Computed values

1. rhombohedral S2Te5Zn7 (space group #160): LDA calculated lowest direct bandgap 0.413 eV
2. RbYS2 (space group R-3m): r²SCAN calculated lowest direct bandgap 3.397 eV
3. monoclinic GeK2PbS4Sn (space group #8): HSE06 calculated lowest direct bandgap 1.549 eV, median optical transition energy E_med 4.673 eV
4. orthorhombic ordered Hg0.4Cd0.6S0.6Se0.4 (space group #44): HSE06 calculated lowest direct bandgap 1.080 eV
5. hexagonal Br2IIn (space group #194), in the TlBr2I lattice: r²SCAN calculated lowest direct bandgap 1.613 eV
6. monoclinic C10H8BrN3O2 (space group #11): HSE06+D3(BJ) calculated lowest direct bandgap 3.339 eV
7. monoclinic Cu2Se3Si (space group #9), under biaxial strain of +2.25% in the (010) plane, other dimensions fixed: HSE06 calculated lowest direct bandgap 1.247 eV
8. orthorhombic CO3Pb (space group #59): r²SCANh calculated lowest direct bandgap 5.068 eV, median optical transition energy E_med 8.569 eV; vs measured: CO3Pb (Pnma): band gap = 4.4 eV
9. monoclinic Al2S3Te2 (space group #12): TASK calculated lowest direct bandgap 1.516 eV
10. monoclinic Mg3Pb3S2Se4 (space group #8): PBEsol calculated lowest direct bandgap 1.226 eV
11. rhombohedral IOY (space group #166), under biaxial strain of +2.4% in the (0001) plane, other dimensions fixed: v2-sregTM calculated lowest direct bandgap 2.559 eV
12. hexagonal BrHOSr (space group #186), in the SrHOCl lattice: PBEsol+D3 calculated lowest direct bandgap 4.752 eV
13. AgCN (space group R3m), +1% biaxial strain in the (11-20) plane, other dimensions held: GLLB-SC calculated lowest direct bandgap 6.686 eV
14. orthorhombic ZnSiN2 (space group Pna21), +3% shear strain between [001] and [100]: HSE06 calculated lowest direct bandgap 5.156 eV, hole eff. mass (directional harmonic avg.) 1.125 m_0, strain-induced change in total energy 2.965 meV atom⁻¹, shear stress component 3.075 GPa
15. monoclinic Hf2N2O (space group #12), (001) plane strained biaxially by -2%: r²SCAN calculated lowest direct bandgap 2.503 eV
16. scheelite-type CaMoO4 (space group #88): HSE06 calculated lowest direct bandgap 5.049 eV; vs measured: band gap = 3.87 eV (powder, optical band gap)
17. cubic AlCr (space group #227): LDA calculated lowest direct bandgap 0.461 eV
18. Sr2SeI2 (space group P-3m1): LDA calculated lowest direct bandgap 3.150 eV
19. tetragonal ILaO4Y2 (space group #123), in the LaBi2O4I lattice: GW (G0W0 from r²SCAN) calculated lowest direct bandgap 3.454 eV
20. SnH3BCl5NSi (space group P21/m): LDA calculated lowest direct bandgap 4.641 eV
21. triclinic C24H16F4I2N2 (space group #2), uniaxial [010] strain of +1.2%: RS-DDH calculated lowest direct bandgap 5.360 eV
22. BaCa2GaO4F (space group I4/mcm): PBEsol+D3(BJ) calculated lowest direct bandgap 4.263 eV
23. tetragonal CS2 (space group #136), under 3 GPa pressure: DD-r²SCANH calculated lowest direct bandgap 4.277 eV
24. CO2-III (space group Cmce), -1.2% uniaxial strain along [100]: DD-r²SCANH calculated lowest direct bandgap 12.38 eV